First-principles data

Q: What does HSE06 give for HfZnN2 (R-3m, no. 166)?
A: The calculated band gap is 1.94 eV.

Task: estimate the PBEsol result for ZnCd2CaTe4 (R3m, no. 160).
Answer: mean electron mass 0.10 m_e

Q: What does PBEsol give for AuLaO3 (Ama2, no. 40)?
A: The transverse speed of sound in a polycrystal is 2.411 km/s and the elastic Debye temperature is 326.8 K.

Q: What does r2SCAN give for In2Al2NP3 (Pmm2) (+1.5% uniaxial strain along [010]) (remark: without LO-TO splitting)?
A: The top optical phonon is 639 cm-1.

Q: What does PET-MAD-S 1.6 (machine-learned potential) give for Cs2GeCl4Br2 (I4/mmm, no. 139)?
A: The energy of formation is -1.59 eV/atom.

Task: estimate the PET-OMat-S (machine-learned potential) result for ZnMg4S3Se2 (R3m, no. 160) (-1% biaxial strain in the (0001) plane).
Answer: volume 23.7 Å³/atom

Q: What does MGGAC give for V2CN (P3m1, no. 156) (on the lattice of Ta2CN)?
A: The calculated band gap is 0.00 eV.

In experiments on MnSb2O6 (P321), the band gap is 1.78 eV (nanostructure, photoacoustic spectroscopy).
Q: What does HISS give for rosiaite-type MnSb2O6?
A: The calculated band gap is 3.95 eV.